{"compound": "Sr2CuInO3S", "space_group": "P4/nmm", "system": "-0.8% biaxial strain in the (001) plane", "method": "DFT-PBEsol", "remark": "without LO-TO splitting", "highest phonon wavenumber at q = 0 (without LO–TO splitting) [cm⁻¹]": 670}
{"compound": "hexagonal Ti4Al3", "space_group": "P6/mmm", "method": "SCAN", "volume [Å^3/atom]": 16.1}
{"compound": "AgZr3", "space_group": "P-6m2", "method": "DFT (LDA)", "volume [Å^3/atom]": 20.3, "experiment": "AgZr3 (P4/mmm): volume = 20.78 Å³/atom (diffraction)"}
{"compound": "trigonal ZrTi2Ni3Si3", "space_group": "P3m1", "system": "+1.5% biaxial strain parallel to (0001)", "method": "DFT-r2SCAN", "remark": "without LO-TO splitting", "highest phonon wavenumber at q = 0 (without LO–TO splitting) [cm⁻¹]": 360}
{"compound": "V3Cr", "space_group": "Fm-3m", "method": "DFT (LDA)", "incompressibility [GPa]": 230}
{"compound": "Ba2H3Cl", "space_group": "P-3m1", "method": "SevenNet-0 (machine-learned potential)", "volume [Å^3/atom]": 21.1}
{"compound": "orthorhombic Ba3SrBi2O", "space_group": "Immm", "method": "MACE-MPA-0 (machine-learned potential)", "Θ_D (elastic) [K]": 179.6}
{"compound": "trigonal CaMgVI6", "space_group": "P312", "system": "+1% biaxial strain parallel to (0001)", "method": "DFT (LDA)", "net magnetization [μB/atom]": 0.33}
{"compound": "orthorhombic KCN", "space_group": "Pmmn", "system": "+2.25% shear, axes [001] and [100]", "method": "r2SCAN+D3(BJ)", "E(ε) − E(0) [meV atom⁻¹]": 0.124, "τ [GPa]": 0.059}
{"compound": "monoclinic SrPb5Se6", "space_group": "C2/m", "method": "DFT (LDA)", "theoretical band-gap energy [eV]": 0.79}
{"compound": "2H-SnS2", "space_group": "P-3m1", "system": "+1.5% shear, axes [11-20] and [1-100]", "method": "r2SCAN+D3(BJ)", "E(ε) − E(0) [meV atom⁻¹]": 0.813, "τ [GPa]": 0.753}
{"compound": "L21 MnRh2Al", "method": "DFT-PBEsol", "density of states within about 0.2 eV of the Fermi energy [states/eV per atom]": 0.587, "Fermi velocity averaged over the Fermi surface [10⁵ m/s]": 2.026, "DOS spin polarization near E_F [%]": 87.80, "maximum local spin moment [Bohr magnetons]": 3.344}
{"compound": "tetragonal SrZnPt2Sn", "space_group": "I-4m2", "method": "SCAN", "density of states within about 0.2 eV of the Fermi energy [states/eV per atom]": 0.433}
{"compound": "orthorhombic Ca2RhAgGa", "space_group": "Imm2", "system": "same cell size and shape as Ca2RhCuGa", "method": "MACE-MPA-0 (machine-learned potential)", "remark": "without LO-TO splitting", "highest phonon wavenumber at q = 0 (without LO–TO splitting) [cm⁻¹]": 246}
{"compound": "Ba2Bi2O5", "space_group": "P21/c", "method": "r2SCAN+D4", "direction-averaged optical dielectric constant": 4.812, "directionally averaged long-wavelength refractive index": 2.194}
{"compound": "In5NP4", "space_group": "R3m", "method": "GFN1-xTB (tight binding)", "G_VRH [GPa]": 24.05, "polycrystalline Young's modulus (Hill) [GPa]": 64.32, "elastic stiffness c11 [GPa]": 103.6, "elastic stiffness c12 [GPa]": 49.47, "elastic stiffness c13 [GPa]": 44.24, "elastic stiffness c33 [GPa]": 109.5}
{"compound": "rhombohedral SrRhCl6", "space_group": "R-3m", "method": "AM05", "density of states within about 0.2 eV of the Fermi energy [states/eV per atom]": 0.821, "DOS spin polarization near E_F [%]": -68.96, "maximum local spin moment [Bohr magnetons]": 0.549}
{"compound": "tetragonal Sr4ZnO5", "space_group": "I4", "method": "MACE-MPA-0 (machine-learned potential)", "volume [Å^3/atom]": 16.3}
{"compound": "hexagonal CaHgO2", "space_group": "P63/mmc", "method": "MS0", "directionally averaged hole effective mass (harmonic mean) [m0]": 1.307}
{"compound": "Y3Al4Ge2", "space_group": "P-62m", "method": "LAK", "formation energy [eV per atom]": -0.58}
{"compound": "monoclinic TiW2NbC2", "space_group": "Pm", "method": "HISS", "density of states within about 0.2 eV of the Fermi energy [states/eV per atom]": 0.283}
{"compound": "tetragonal NbIr5Al4", "space_group": "P4/mmm", "method": "PET-OMAD-S (machine-learned potential)", "wavenumber of the lowest-lying optical phonon at the Brillouin zone centre (negative if imaginary) [cm⁻¹]": 59.30}
{"compound": "cubic Mg2Pt6C", "space_group": "Fm-3m", "method": "DFT-r2SCAN", "formation energy [eV per atom]": -0.48}
{"compound": "orthorhombic YAuAgGa", "space_group": "Imm2", "method": "DFT-r2SCAN", "density of states within about 0.4 eV of the Fermi energy [states/eV per atom]": 0.342, "highest zone-center phonon frequency of the computed cell [cm⁻¹]": 178.5}
{"compound": "GaSe2", "space_group": "P-1", "method": "r2SCAN+D3(BJ)", "remark": "doubtful", "b [angstrom]": 5.290}
{"compound": "monoclinic InTaSe4", "space_group": "P2/c", "system": "-1% [100] uniaxial strain", "method": "HISS+SOC", "remark": "doubtful", "theoretical direct gap E_g,dir [eV]": 0.624}
{"compound": "rhombohedral YFeB2O6", "space_group": "R-3", "method": "PBEsol+DMFT", "remark": "not the ground state", "largest long-lived d-shell local moment in the paramagnetic state [Bohr magnetons]": 4.732, "highest instantaneous on-site magnetic moment of the d electrons [Bohr magnetons]": 4.756}
{"compound": "rhombohedral KLi2Cu3P2", "space_group": "R-3m", "method": "DFT-r2SCAN", "theoretical band-gap energy [eV]": 0.33}
{"compound": "trigonal Au2PdInSb", "space_group": "P3m1", "method": "DFT-HSE06", "volume [Å^3/atom]": 21.7}
{"compound": "B11 TiCu", "method": "SevenNet-l3i5 (machine-learned potential)", "wavenumber of the lowest-lying optical phonon at the Brillouin zone centre (negative if imaginary) [cm⁻¹]": 153.6}
{"compound": "NbPdCu4", "space_group": "F-43m", "method": "DFT-PBEsol", "remark": "without LO-TO splitting", "highest phonon wavenumber at q = 0 (without LO–TO splitting) [cm⁻¹]": 384}
{"compound": "cubic In3NbS4", "space_group": "I-43m", "method": "AM05", "direction-averaged optical dielectric constant": 8.781, "directionally averaged long-wavelength refractive index": 2.963, "birefringence (n_e − n_o)": 0.000}